| Crystal | Space group | Case | Functional | Remark | Result | measured |
|---|---|---|---|---|---|---|
| PbGe4C | I-4m2 | at a pressure of 3 GPa | SCAN | - | atomic volume 20.7 Å³/atom | - |
| intermetallic Rh2PdZn3 | P4/mmm | (100)-plane biaxial strain: +1% | PET-OMat-S (machine-learned potential) | - | strain-induced change in total energy 1.642 meV atom⁻¹; mean biaxial stress (tension positive) 1.920 GPa | - |
| Cd4RbP2As | P4/mmm | - | PBEsol | doubtful: the gap is so narrow that the bands may be inverted | me* 0.05 m₀ | - |
| silver gallium selenide AgGaSe2 | P-4m2 | - | PBEsol | - | lowest zone-center optical phonon frequency (negative if imaginary) 38.35 cm^-1; Tr(κL)/3 at 300 K 1.763 W/(m·K); κL perpendicular to c at 300 K 1.992 W/(m·K); c-axis lattice thermal conductivity at 300 K 1.306 W/(m·K); directionally averaged lattice thermal conductivity at 300 K without isotope scattering 1.772 W/(m·K) | AgGaSe2 (I-42d): thermal conductivity 1.1 W/(m K) (single crystal, in the basal plane), thermal conductivity 1 W/(m K) (single crystal, along c); AgGaSe2 (chalcopyrite, I-42d): thermal conductivity 0.011 W/(cm K), or 1.1 W/(m K) (single crystal) |
| intermetallic Y2ZnCo3 | R-3m | - | MS1 | doubtful: it relaxed to a cell whose proportions differ from the given one's by over 8% | D(E) averaged from about 0.2 eV below to about 0.2 eV above EF 0.713 states/eV per atom; spin polarization near the Fermi level -6.08 %; largest on-site spin moment 1.553 Bohr magnetons | - |
| K2CdGeS4 | C2 | - | r2SCAN+D3(BJ) | - | atomic volume 26.1 Å³/atom | - |
| Hf3MoCN3 | Amm2 | - | vdW-DF3-opt1 | doubtful: it includes the strain energy of another functional's geometry | formation energy -1.46 eV atom⁻¹ | - |
| intermetallic Ta2AuGa | Cmm2 | - | HSEsol+SOC | - | calculated energy gap 0.00 eV | - |
| FeVY2O2Se4 | C2/m | - | HISS | doubtful: the cell isn't fully relaxed | atomic volume 17.2 Å³/atom | - |
| barium cadmium gallium germanide BaCdGaGe2 | I-4m2 | - | PBEsol | - | lowest zone-center optical phonon frequency (negative if imaginary) 42.16 cm^-1 | - |
| InScKCsCl6 | R3 | - | PBEsol | - | static k value 12.3 | - |
| potassium scandium bismuth telluride K2ScBiTe4 | P2/m | - | mBEEF | - | atomic volume 35.3 Å³/atom | - |
| BeCd3SeTe3 | P3m1 | - | PET-OMAD-S+D3(BJ) (machine-learned potential) | - | formation energy -0.27 eV atom⁻¹ | - |
| YCuSe2 | P2/m | - | PBEsol | without LO-TO splitting | maximum zone-center phonon frequency (no LO-TO splitting) 215 cm^-1 | - |
| SC16 GaAs | Pa-3 | +3% uniaxial strain along [001] | Tersoff (force field) | - | lowest zone-center optical phonon frequency (negative if imaginary) 71.42 cm^-1 | - |
| lanthanum scandium indium nitride La2ScInN4 | P4/mmm | in the unit cell of Y2ScInN4 | r²SCAN | - | D(E) averaged from about 0.2 eV below to about 0.2 eV above EF 0.166 states/eV per atom | - |
| LiMgPdSn-type GaCoFeCr | - | - | PET-OMat-S (machine-learned potential) | without LO-TO splitting | maximum zone-center phonon frequency (no LO-TO splitting) 247 cm^-1 | - |
| LaHCl2 | R3m | - | optB88-vdW | - | Voigt–Reuss–Hill shear modulus 18.63 GPa; modulus of elasticity (Hill average) 46.29 GPa; C11 99.64 GPa; C12 25.92 GPa; C13 12.09 GPa; C33 27.14 GPa | - |
| eta-Sn4Au | Ccce | uniaxially strained by +1.6% along [001] | PET-OMat-S (machine-learned potential) | - | atomic volume 26.5 Å³/atom | unstrained Sn4Au (Aea2): volume 24.84 Å³/atom (diffraction) |
| strontium calcium tin oxide SrCa2SnO | P4/mmm | - | r²SCAN | - | atomic volume 24.0 Å³/atom | - |
| intermetallic SrAg5 | F-43m | at a pressure of 1 GPa | HISS | - | atomic volume 21.3 Å³/atom | SrAg5 (P6/mmm) at ambient pressure: volume 21.47 Å³/atom (diffraction) |
| intermetallic Co2PdAl3 | P-3m1 | - | PBEsol+DMFT | - | highest long-lived on-site d-electron moment in the paramagnetic (PM) phase 0.386 Bohr magnetons; largest instantaneous d-electron local moment 1.366 Bohr magnetons; mass enhancement factor 1.675 | - |
| BaAuSi2P3 | P21/m | - | HSE06 | - | calculated energy gap 1.43 eV | - |
| tantalum phosphide TaP2 | P-1 | - | PBEsol | - | calculated energy gap 0.00 eV | - |